First-principles data

[r²SCAN] Ba1 Bi2 Mn2 (I4/mmm), at a pressure of 0.5 GPa: largest single-site spin moment (m_max) = 4.367 μ_B [experiment: Ba1 Bi2 Mn2 (ThCr2Si2-type, I4/mmm) at ambient pressure: ordered moment 3.83 μB (single crystal, for Mn, 4 K, single-crystal neutron diffraction)]
[DFT-LDA] Cu1 Ga1 Sn1 (Fmmm): electronic density of states near the Fermi level (within about 0.2 eV) = 0.380 states/eV per atom
[GGA-PBEsol] B1 N1 (F-43m) (remark: without LO-TO splitting): top zone-centre optical mode = 1047 cm-1 [experiment: highest zone-centre phonon 1054 cm⁻¹]
[PET-OMat-S (machine-learned potential)] Mg4 Se2 Sn1 Te3 (R3m), -2% (0001) biaxial strain: volume = 25 A^3/atom
[HSE] Al2 Ni1 Ru2 (I4mm): volume = 13 A^3/atom
[mBEEF] HfAgGa (P-6m2): electronic density of states near the Fermi level (within about 0.2 eV) = 0.520 states/eV per atom, average vF = 4.794 10⁵ m/s
[PET-OMAD-S (machine-learned potential)] ordered Cd0.5Zn1.5SiO4 (R-3m) (remark: without LO-TO splitting): top zone-centre optical mode = 808 cm-1
[RS-DDH] half-Heusler ZrRhBi, -1% (001) biaxial strain: theoretical bandgap = 1.2 eV
[HISS] Ti2 W1 (I4/mmm), -3% (001) biaxial strain: lowest zone-center optical phonon frequency (negative if imaginary) = 193.5 cm-1
[r2SCAN-L] Ga1 Pt5 (P-62m): formation energy = -0.2 eV/atom
[LAK] Ni2 Pd1 Pt1 Si2 (P4mm), uniaxial strain ε = -1.6% along [001]: volume = 13 A^3/atom
[PET-MAD-S 1.6 (machine-learned potential)] Nb3 W5 (P-4m2): elastic stiffness coefficient c44 = 78.57 GPa, isotropic Poisson ratio (VRH) = 0.294, longitudinal wave speed cL in a polycrystal = 4.790 km/s, polycrystalline transverse sound velocity = 2.585 km/s, θD from elastic constants = 334.2 K
[r2SCAN0] Au1 Ca2 N1 (R-3m): theoretical direct band gap = 2.305 eV
[r2SCAN+rVV10] Au3 Ca1 Sc2 (P4/mmm): formation energy = -0.8 eV/atom
[HSE] Cd1 Pb2 Se4 Sn1 (R-3m): volume = 27 A^3/atom
[r²SCAN] TiSn3S6Se2 (R-3m): cell length a = 7.536 Å, unit cell dimension c = 17.45 Å, mass density = 4.379 g/cc, average nearest-neighbour interatomic distance = 2.535 Å